crystal; space group; system; theory; remark; result; observed
potassium bifluoride; R3̄m; -; r2SCAN meta-GGA; -; energy of formation -2.4 eV per atom; KHF2 (I4/mcm): formation enthalpy = -927.7 kJ/mol (298.15 K)
InB₃AsSb₃; Amm2; -; HSE06 hybrid DFT; -; "theoretical smallest direct gap 0.632 eV; median energy of the optical transitions 4.710 eV"; -
BiGaSeO₆; P312; constrained to the BiGaTeO₆ lattice; DD-r²SCANH; -; theoretical smallest direct gap 3.453 eV; -
AgCdCO₃H; P6̄m2; -; GGA-PBEsol; -; lowest optical phonon at the zone centre (negative if imaginary) -172.5 cm⁻¹; -
hcp Co; P63/mmc; -2.4% uniaxial strain along [1-100]; MACE-MPA-0 (machine-learned potential); -; volume 11 Å³ per atom; unstrained Co (P63/mmc): volume = 11.08 Å³/atom (diffraction)
LuAgO₂; P6₃/mmc; sheared by +2.25% between the [0001] and [11̄00] axes; DD-RSH-CAM; -; theoretical band gap 4.3 eV; -
fluorine; Fmmm; P = 6 GPa; SevenNet-l3i5+D3(BJ) (machine-learned potential); -; volume 10 Å³ per atom; -
CmCl₃; P6₃/m; sheared by +2.4% between the [112̄0] and [11̄00] axes; PBEsol+U; -; "largest spin moment on one atom 6.769 μB; energy relative to the unstrained cell 0.765 meV/atom; shear stress 0.422 GPa"; -
Ca2LaCuSe4; Cmmm; -; PET-OMAD-S (machine-learned potential); without LO-TO splitting; top optical phonon 248 cm⁻¹; -
SbSe₂; C2/m; C2/m symmetry prior to optimization; r²SCAN+rVV10; doubtful: it includes the strain energy of another functional's geometry; energy of formation -0.2 eV per atom; -
Pb₃Cd₂Se₂Te₃; R3m; -; r2SCAN meta-GGA; -; hole mass (harmonic mean over directions) 0.647 m_e; -
Ru₆Co₄CuNi; P3m1; -; GGA-PBEsol; -; net moment 0.6 μB per atom; -